DFT results

| compound | space group | case | method | remark | highest Γ-point phonon frequency [cm^-1] | experiment |
|---|---|---|---|---|---|---|
| HgCdSTe | P-4m2 | - | DFT-PBE | without LO-TO splitting | 231 | - |
| Pb2ZnF6 | I4/mmm | - | rVV10 | without LO-TO splitting | 475 | - |
| wurtzite CdSe | - | biaxially strained by +0.8% in the (0001) plane | PET-MAD-S 1.6 (machine-learned potential) | without LO-TO splitting | 182 | - |
| AlBN₂ | No. 156 | (0001)-plane biaxial strain: +4.5%, cell clamped out of plane | DFT-PBEsol | without LO-TO splitting | 987 | - |
| HfRe₂ | No. 194 | biaxially strained by +1.5% in the (0001) plane | DFT-PBEsol | without LO-TO splitting | 241 | - |
| Pt₂Au₂CdGe | No. 187 | - | MACE-MPA-0 (machine-learned potential) | without LO-TO splitting | 177 | - |
| hcp Fe | - | - | DFT-PBEsol | without LO-TO splitting | 342 | - |
| NaAuO₂ | No. 12 | - | DFT-PBE | doubtful; without LO-TO splitting | 555 | - |
| LaH3O3 | P63 | - | DFT-PBEsol | without LO-TO splitting | 3605 | LaH3O3 (hexagonal, P63/m): highest zone-centre phonon = 3616 cm⁻¹ (powder, FT-IR) |
| In₃AsSb₂ | No. 44 | +1.5% axial strain in the [100] direction | DFT-PBE | without LO-TO splitting | 193 | - |
| InGaAlP₃ | No. 156 | - | PET-OMAD-S (machine-learned potential) | without LO-TO splitting | 426 | - |
| Sr₂TiSnO₆ | No. 87 | - | DFT-PBE | without LO-TO splitting | 753 | - |
| PtNi₃ | No. 221 | using the MnNi₃ cell parameters | DFT-PBEsol | without LO-TO splitting | 318 | - |
| ordered CdSe₀.₅Te₀.₅ | No. 160 | - | DFT-PBE | without LO-TO splitting | 163 | - |
| LiAlH₄ | No. 215 | (110)-plane biaxial strain: +1.5%, cell clamped out of plane | DFT-PBEsol | without LO-TO splitting | 1861 | unstrained LiAlH4 (P21/c): highest zone-centre phonon = 1837 cm⁻¹ (Raman) |
| Ge | No. 194 | - | DFT-PBE | without LO-TO splitting | 100 | Ge (diamond cubic, Fd-3m): highest zone-centre phonon = 300.5 cm⁻¹ (300 K, micro-Raman spectroscopy) |
| NiAs-type SnCu | - | +0.5% axial strain in the [0001] direction | PET-MAD-S 1.6 (machine-learned potential) | without LO-TO splitting | 219 | - |
| Sb₂Te₃ | - | two-dimensional (2D) nanosheet | MACE-MPA-0 (machine-learned potential) | without LO-TO splitting | 172 | - |
| ScInO₃ | No. 148 | - | MACE-MPA-0 (machine-learned potential) | without LO-TO splitting | 583 | - |
| BaAl₂PbO₆ | No. 155 | - | SevenNet-l3i5+D3(BJ) (machine-learned potential) | without LO-TO splitting | 728 | - |
| BiRuAl₂O₆ | No. 146 | - | SevenNet-0 (machine-learned potential) | without LO-TO splitting | 635 | - |
| ordered Ge₀.₂₅Si₀.₇₅ | No. 160 | (0001)-plane biaxial strain: +2.4%, cell clamped out of plane | MACE-MPA-0 (machine-learned potential) | without LO-TO splitting | 381 | Ge0.25Si0.75 (diamond-type random alloy, Fd-3m): highest zone-centre phonon = 502 cm⁻¹ (film, 300 K, Raman scattering) |
| Na₃SbS₃ | No. 161 | - | PET-OMAD-S (machine-learned potential) | without LO-TO splitting | 326 | Na3SbS3 (P213): highest zone-centre phonon = 334 cm⁻¹ (powder, FT-Raman) |
| ordered Hg₀.₅Zn₀.₅Se | No. 156 | -1% axial strain in the [0001] direction | Stillinger-Weber (force field) | without LO-TO splitting | 319 | - |
| B1 SiC | - | - | DFT-PBEsol | without LO-TO splitting | 422 | SiC (3-layer polytype, F-43m): highest zone-centre phonon = 795 cm⁻¹ (Raman) |
| InAlPSb | No. 156 | biaxially strained by +2.25% in the (112̄0) plane | DFT-PBEsol | without LO-TO splitting | 384 | - |
| ordered Hf₀.₅Zr₀.₅Se₂ | - | two-dimensional (2D) nanosheet, uniaxially strained by +3% along a shortest lattice vector | DFT (r2SCAN) | without LO-TO splitting | 243 | - |
| TaGe | F-43m | at 4 GPa | DFT-PBEsol | without LO-TO splitting | 257 | - |
| Fe₄CoMn | No. 6 | - | PET-OMat-S (machine-learned potential) | without LO-TO splitting | 307 | - |
| PtCuTe₂ | No. 123 | - | PET-OMat-S (machine-learned potential) | without LO-TO splitting | 143 | - |
| β-cristobalite SiO₂ | No. 122 | (001)-plane biaxial strain: +1.5%, cell clamped out of plane | DFT-PBE | without LO-TO splitting | 1113 | unstrained SiO2 (P42/mnm): highest zone-centre phonon = 966.2 cm⁻¹ (Raman) |
| ordered Ga₀.₇₅Al₀.₂₅As | No. 156 | +3.6% strain along [0001], no Poisson relaxation | SevenNet-0+D3(BJ) (machine-learned potential) | without LO-TO splitting | 297 | - |